Calculations on monostrontium ruthenate (space group #74) with HSE06 yield a volume of 12.0 Å³ per atom. Experimentally, SrRuO3 (Pnma) has a volume of 12.08 Å³/atom (diffraction).
With r²SCAN, we obtain for the Ti-Ta-Mn-Pt compound TiTaMnPt (space group #216) an energy of formation of -0.31 eV per atom.
With GGA-PBEsol, we obtain for the Co-Rh-Pt compound CoRh$_2$Pt (space group #119) a bulk modulus of 268 GPa.
With PET-OMAD-S (machine-learned potential), we obtain for MgZnSi (magnesium zinc silicide) (space group #216) a longitudinal speed of sound in a polycrystal of 5.383 km/s, a transverse speed of sound in a polycrystal of 2.624 km/s and an elastic Debye temperature of 337.9 K.
Calculations on In$_4$BiSb$_3$ (indium bismuth antimonide) (space group #215) ([001] axis strained uniaxially by +1.6%) with GGA-PBEsol yield an energy relative to the unstrained cell of 0.827 meV/atom and a uniaxial stress, positive in tension of 0.510 GPa.
Calculations on zircon lutetium vanadate (+2.4% (001) biaxial strain, out-of-plane dimension fixed) with HSE06 (remark: without LO-TO splitting) yield a top optical phonon of 911 cm⁻¹. When unstrained LuVO4 (I41/amd) is measured, the highest zone-centre phonon is 900 cm⁻¹ (single crystal, polarized micro-Raman spectroscopy).
With GGA-PBEsol, we obtain for ordered In$_{0.5}$Ga$_{0.5}$PO$_4$ (space group #5) a volume of 15.0 Å³ per atom.
Calculations on the Sr-Pb compound Sr$_2$Pb (space group #225) with GGA-PBEsol (remark: without LO-TO splitting) yield a top optical phonon of 109 cm⁻¹.
Calculations on MgAl2Se2S2 (space group P2) with LDA yield a static permittivity of 8.0.
With HSE06, we obtain for lanthanum oxyselenide (space group #164) (1 GPa) a theoretical band gap of 3.40 eV.
With PET-MAD-S 1.6 (machine-learned potential), we obtain for the Rh-Cu-Al compound RhCu$_2$Al$_3$ (space group #164) an energy of formation of -0.56 eV per atom.
With GGA-PBEsol, we obtain for NaLiCdO$_2$ (sodium lithium cadmium oxide) (space group #156) ((11$\bar{2}$0) in-plane biaxial strain of +1.5%) a volume of 12.6 Å³ per atom.
With HSE06, we obtain for fergusonite lanthanum orthoniobate (space group #15) ((001) in-plane biaxial strain of -2.4%) a theoretical smallest direct gap of 5.372 eV. When unstrained LaNbO4 (monoclinic fergusonite, C2/c) is measured, the band gap is 4.35 eV (powder, UV-vis diffuse reflectance).
With r²SCAN, we obtain for Mn2CoAl (space group F-43m) (remark: without LO-TO splitting) a top optical phonon of 338 cm⁻¹.
Calculations on Sc2CuO4 (space group P4/ncc) with PBEsol+DMFT (remark: not the ground state) yield a theoretical band gap of 2.00 eV.
Calculations on wurtz-stannite Ag$_2$ZnSiS$_4$ ((001) in-plane biaxial strain of +2%) with PBEsol+D3 yield a volume of 20.0 Å³ per atom.
With PET-MAD-S 1.6 (machine-learned potential), we obtain for ordered AgMg$_{0.5}$Hg$_{0.5}$F$_3$ (space group #148) (remark: without LO-TO splitting) a top optical phonon of 469 cm⁻¹.
With rev-vdW-DF2, we obtain for the Ti-Nb-W-Ag compound TiNbWAg (space group #47) a density of states within about 0.2 eV of the Fermi level of 0.893 states/eV per atom and a mean Fermi velocity of 3.735 10⁵ m/s.
With HSE06, we obtain for Hf$_2$Ge (hafnium germanide) (space group #140) ([100] axis strained uniaxially by +4.5%) an energy relative to the unstrained cell of 24.66 meV/atom and a uniaxial stress, positive in tension of 9.217 GPa.
With HSE06, we obtain for the Zr-Pt-Ni-Zn compound Zr$_3$PtNi$_2$Zn$_3$ (space group #189) (remark: doubtful: it includes the strain energy of another functional's geometry) an energy of formation of -0.56 eV per atom.
Calculations on the Zr-Fe-Al compound Zr$_2$Fe$_2$Al (space group #71) (+3% [100] uniaxial strain, lateral dimensions fixed) with r²SCAN yield a mean distance to the nearest neighbour of 2.431 Å, a shortest distance from Al to its first shell of neighbours of 2.597 Å and a longest distance from Al to its first shell of neighbours of 2.597 Å.
With PBEsol+DMFT, we obtain for LaMo$_2$Si$_2$C (space group #123) ([110] axis strained uniaxially by +1.6%) a largest lasting moment of a d shell in the paramagnet of 0.135 μB, a largest instantaneous moment of a d shell of 1.726 μB and a mass enhancement of the quasiparticles of 1.108.
Calculations on TiReSeTe$_3$ (space group #156) with r2SCAN+rVV10 (remark: doubtful) yield a largest spin moment on one atom of 0.368 μB.
Calculations on ordered Zr$_{0.75}$Ti$_{0.25}$S$_2$ (space group #166) (2 GPa) with r2SCANh yield a theoretical band gap of 1.01 eV.
With GGA-PBEsol, we obtain for Hf$_3$BC$_3$ (space group #123) a resistivity at 300 K of 26.9 μΩ cm.
Calculations on BaLaCoS$_4$ (barium lanthanum cobalt sulfide) (space group #107) with GGA-PBEsol yield a density of states within about 0.2 eV of the Fermi level of 0.427 states/eV per atom, a shear modulus (Hill average) of 28.16 GPa, a Young's modulus (Hill average) of 73.97 GPa, an elastic constant C11 of 116.0 GPa, an elastic constant C12 of 54.58 GPa and an elastic constant C13 of 43.28 GPa.
Calculations on Ag$_2$AsS$_3$ (space group #44) with optB88-vdW yield a theoretical band gap of 0.00 eV.
With r²SCAN, we obtain for BaCu2Se2 (space group I41/amd) (remark: without LO-TO splitting) a top optical phonon of 306 cm⁻¹.
Calculations on Be3MgSeTe3 (space group R3m) (-2.4% uniaxial strain along [0001]) with GGA-PBEsol yield a volume of 22.8 Å³ per atom.
Calculations on PbSn3Te4 (space group Cmmm) with GGA-PBEsol yield a shear modulus (Hill average) of 28.64 GPa, a Young's modulus (Hill average) of 71.23 GPa, a Poisson's ratio (Hill average) of 0.243, a longitudinal speed of sound in a polycrystal of 3.465 km/s, a transverse speed of sound in a polycrystal of 2.018 km/s and an elastic Debye temperature of 210.6 K.
With r²SCAN, we obtain for B7NP6 (space group I-4m2) (-2.4% uniaxial strain along [001]) an energy relative to the unstrained cell of 7.092 meV/atom and a uniaxial stress, positive in tension of -8.546 GPa.
With TASK, we obtain for ordered AlP$_{0.4}$As$_{0.4}$Sb$_{0.2}$ (space group #119) (remark: doubtful) a hole mass (harmonic mean over directions) of 0.416 m_e.